At the r²SCAN level, η-Mo₃Ni₃C shows a volume of 11.8 Å³/atom.
According to r²SCAN+U, SrTi2O5 in Cmcm has a volume of 12.3 Å³/atom. Experiment gives SrTi2O5 (Cmm2) a volume of 24.65 Å³/atom (diffraction).
According to r²SCAN, orthorhombic Zr₂VC₃ in Immm has a volume of 11.7 Å³/atom.
According to r²SCAN, orthorhombic Sc₄SiS₃ in Cmmm (spin-unpolarized) has a volume of 18.5 Å³/atom.
At the HSE06 level, orthorhombic cobalt chromate (CoCrO₄) in Cmcm shows a volume of 12.1 Å³/atom. When it is measured, the volume is 11.92 Å³/atom (diffraction).
At the r²SCAN level, cubic SmHO in F4̄3m shows a volume of 13.4 Å³/atom.
According to HSE06, LiCdFeF6 in P-31c has a volume of 12.3 Å³/atom.
According to r²SCAN, Eu2AgGa7 in P-4m2 has a volume of 20.2 Å³/atom.